DFT (PBEsol) gives FeLa₂LiO₆ (space group R-3, no. 148) ([0001] axis strained uniaxially by +1.5%) (remark: not the ground state) a me* of 1.10 m_e.
r2SCAN meta-GGA gives ilmenite-type VCuO₃ (space group R-3, no. 148) ([0001] axis strained uniaxially by +3%) a mean atomic volume of 10 A^3/atom.
HSE06 hybrid DFT gives Sn₂PbSrO₆ (space group P4₂/mcm, no. 132) a mean atomic volume of 13 A^3/atom.
HSE06 hybrid DFT gives Al₆NiIrTi₄ (space group Imm2, no. 44) a calculated Eg of 0.0 eV.
PET-OMat-S (machine-learned potential) gives CuLa₃ (space group Cmcm, no. 63) a bulk modulus B of 33 GPa.
r2SCAN+D3(BJ) predicts that GeH3BCl5NSi (space group P21/m) has a mean atomic volume of 20 A^3/atom.
HSE06 hybrid DFT predicts that BiGaPt₂Hf₂ (space group Pmm2, no. 25) has a calculated Eg of 1.0 eV.
BEEF-vdW predicts that ZnPt₂IrSc₄ (space group R-3m, no. 166) has a N(E) within ~0.2 eV of EF of 0.622 states/eV per atom.
DFT (PBEsol) gives GeSi₇C₂ (space group Imm2, no. 44) (+1.5% [010]/[001] shear strain) a N(E) within ~0.2 eV of EF of 0.094 states/eV per atom, a strain energy Es of 1.105 meV per atom and a σ_shear of 1.518 GPa.
MACE-MPA-0 (machine-learned potential) predicts that CaGe₂Te₃ (space group Immm, no. 71) has a formation energy of -0.6 eV/atom.
r2SCAN meta-GGA gives CoVGe (space group Pnma, no. 62) an a-axis lattice constant of 6.022 Å, a lattice parameter b of 3.633 Å, a c of 6.902 Å, a D_calc of 8.029 g/cm^3, an average nearest-neighbour interatomic distance of 2.375 Å and a minimum first-shell distance around Co of 2.295 Å.
PET-OMAD-S (machine-learned potential) predicts that ZnCd₃Te₂Se₂ (space group Cm, no. 8) (P1 ordered phase, 50% dissimilar pairs) has a G_Hill of 16.24 GPa, an E_Hill of 43.68 GPa, a highest zone-center phonon frequency of the computed cell of 203.0 cm⁻¹, an E − E(C2 ordering) of 1.634 meV per atom, a VRH Poisson's ratio of 0.345 and an aggregate compressional wave velocity VP of 3.454 km/s.
BEEF-vdW gives Pd₃V (space group Pm-3m, no. 221) ([001] axis strained uniaxially by +1.5%) a mean atomic volume of 15 A^3/atom. In the lab, unstrained Pd3V (I4/mmm) shows a volume of 14.34 Å³/atom (diffraction).
mBEEF gives Bi₂SnMg (space group I-42d, no. 122) a mean atomic volume of 38 A^3/atom.
DD-r2SCANH predicts that C6H10O3 (space group P32) (at 4 GPa) has a calculated direct band gap of 8.386 eV.
SCAN predicts that Al₂FeLaO₆ (space group P4/mmm, no. 123) (remark: not the ground state; doubtful: it includes the strain energy of another functional's geometry) has a formation energy of -2.8 eV/atom.